First-principles data

HfSi2O6 in C222, No. 21, -1.6% equibiaxial strain in (100)
functional: PBE
calculated band gap Eg: 4.98 eV

TaV4WC6 in P-6, No. 174, +1.6% equibiaxial strain in (0001)
functional: PBE
calculated band gap Eg: 0.00 eV

WHfTe4, sheet, on the lattice of WMoTe4
functional: HSE06
calculated band gap Eg: 0.00 eV

K2NiF4-type strontium orthotitanate
functional: HSE06
calculated band gap Eg: 3.45 eV
measured: band gap 3.46 eV (K2MgF4-type layered perovskite, powder, diffuse reflectance spectroscopy)

tetragonal lead titanate in P4mm, No. 99, -1.5% equibiaxial strain in (100)
functional: PBEsol
calculated band gap Eg: 1.55 eV

hexagonal gallium nitride, +2% (0001) biaxial strain, out-of-plane dimension fixed
functional: PBE
calculated band gap Eg: 1.44 eV
measured: unstrained GaN (hexagonal, P63mc): band gap 3.4 eV

NaBr in Pm-3m
functional: AM05
calculated band gap Eg: 3.01 eV
measured: NaBr (rock-salt, Fm-3m): band gap 7.5 eV (approximate)

NaAg3I4 in P-43m, No. 215
functional: GFN1-xTB (tight binding)
calculated band gap Eg: 2.89 eV

WZrS4 in P1, No. 1
functional: PBE
remark: doubtful: the gap is so narrow that the bands may be crossed or inverted
calculated band gap Eg: 0.08 eV

K4CdP2 in R-3m, No. 166
functional: HSE06@PBE
calculated band gap Eg: 1.52 eV

AgScF4 in P4/mmm
functional: GW (G0W0@LDA)
calculated band gap Eg: 5.24 eV

cubic calcium titanate
functional: B3LYP
calculated band gap Eg: 3.75 eV
measured: CaTiO3 (Pnma): band gap 3.4 eV (n-type)

CuSbPCl in P3m1
functional: r²SCANh
calculated band gap Eg: 1.08 eV

ordered GaP0.625As0.375 in Pm, No. 6
functional: LDA
calculated band gap Eg: 0.90 eV

KI in Fm-3m, at 1.5 GPa
functional: HSE06@PBE
calculated band gap Eg: 5.07 eV
measured: KI (rocksalt, Fm-3m) at ambient pressure: band gap 6.2 eV

Zr3STe5 in P3m1, No. 156, -3% (0001) biaxial strain, out-of-plane dimension fixed
functional: PBE+D3(BJ)
calculated band gap Eg: 0.00 eV

PdPtSi2 in P21/m, on the lattice of PdNiSi2
functional: LDA
calculated band gap Eg: 0.00 eV

ordered GeS0.25Se0.5Te0.25 in Pm, No. 6, uniaxial [010] strain of +4.5%
functional: LDA
calculated band gap Eg: 0.47 eV

Cs2AgCrCl6 in P-3m1, -2% uniaxial strain along [11-20]
functional: HSE06
calculated band gap Eg: 3.06 eV

Cu2BiSbTe4 in P2_1/m, No. 11
functional: PBE+D3(BJ)
calculated band gap Eg: 0.16 eV

Ge2Bi2Te5 in Cm, No. 8, -2.4% equibiaxial strain in (001)
functional: HSE06@PBE
remark: doubtful: the k-points may have missed a band edge, or a crossing of bands
calculated band gap Eg: 0.50 eV

PbAs2S4 in Pnma, -0.75% biaxial strain in the (010) plane
functional: PBE
calculated band gap Eg: 0.73 eV

CuAu-ordered Ga2PAs in P-4m2
functional: HSE06@PBE
calculated band gap Eg: 1.85 eV
measured: Ga2PAs (alloy, F-43m): band gap 2.0 eV (300 K)

Al4Se3S in P3m1, on the lattice of Ga4Se3S
functional: HSE06
calculated band gap Eg: 1.74 eV